formula  space group  case  measured  theory  calculated E_g^dir [eV]
GdAlO3 perovskite  Pnma  -  optical gap = 7.08 eV (host exciton energy)  r²SCAN0  7.94
zinc blende BeS  -  r2SCAN-optimized structure  -  HSE06 with spin-orbit coupling  6.77
chalcopyrite AgInS₂  -  r2SCAN-optimized structure  band gap = 1.87 eV (chalcopyrite, 300 K)  CAM-B3LYP  4.06
iridium selenide (IrSe₂)  Pnma, No. 62  -  -  HSE06  1.17
defect chalcopyrite CdIn2Te4  I-4  -  smallest direct gap = 1.25 eV  PBE0  2.29
iron germanide (Fe₂Ge₃)  P4̄c2, No. 116  -  -  revTPSS  0.20
vacancy-ordered double perovskite Cs₂TeI₆  -  -  -  HSE06+D3  2.11
LaSbS₂Br₂  P2₁/c, No. 14  -  -  r²SCANh  3.16